{"formula": "Zr2Sn2S5Se3", "sg": "#156", "xc": "PBE0-1/3", "calculated band gap [eV]": 2.45}
{"formula": "barium boride (BaB6)", "sg": "#221", "xc": "GGA-PBEsol", "volume [Å³/atom]": 10.9, "experimental value": "volume = 11.11 Å³/atom (diffraction)"}
{"formula": "Ir-Ru compound IrRu6", "sg": "#166", "xc": "SevenNet-l3i5 (machine-learned potential)", "elastic constant C44 [GPa]": 87.44, "Poisson's ratio (Hill average)": 0.361, "longitudinal speed of sound in a polycrystal [km/s]": 5.895, "transverse speed of sound in a polycrystal [km/s]": 2.746, "elastic Debye temperature [K]": 381.8}
{"formula": "barium strontium bismuth oxide (BaSrBi4O12)", "sg": "#12", "xc": "r²SCAN", "mean electron effective mass [m_e]": 0.44}
{"formula": "Ag4HgGe2Te7", "sg": "Cc", "xc": "MACE-MPA-0+D3(BJ) (machine-learned potential)", "shear modulus (Hill average) [GPa]": 8.77, "Young's modulus (Hill average) [GPa]": 24.29, "Poisson's ratio (Hill average)": 0.386, "longitudinal speed of sound in a polycrystal [km/s]": 2.718, "transverse speed of sound in a polycrystal [km/s]": 1.173, "elastic Debye temperature [K]": 125.5}
{"formula": "Mn-Fe-Pt-Pd compound MnFe2PtPd2", "sg": "#10", "case": "on the lattice of MnFe2PtNi2", "xc": "GAM", "calculated band gap [eV]": 0.00}
{"formula": "Ti-Cr-Pt compound Ti4CrPt3", "sg": "#123", "xc": "GGA-PBEsol", "volume [Å³/atom]": 14.7}
{"formula": "NiAu2AgIn2", "sg": "R3m", "xc": "HSE06", "density of states within about 0.2 eV of the Fermi level [states/eV per atom]": 0.399}
{"formula": "manganese gold selenide (MnAuSe4)", "sg": "#10", "case": "spins up-up-down", "xc": "HSE12s", "largest spin moment on one atom [μB]": 4.032}
{"formula": "In5GaN3As3", "sg": "P3m1", "xc": "LDA", "remark": "doubtful: it includes the strain energy of another functional's geometry", "formation energy [eV/atom]": 0.16}
{"formula": "Ba2Lu2O5", "sg": "Ima2", "case": "+1.5% biaxial strain in the (100) plane", "xc": "GGA-PBEsol", "volume [Å³/atom]": 17.7}
{"formula": "tin silicide (Sn9Si7)", "sg": "#156", "xc": "GFN1-xTB (tight binding)", "volume [Å³/atom]": 28.2}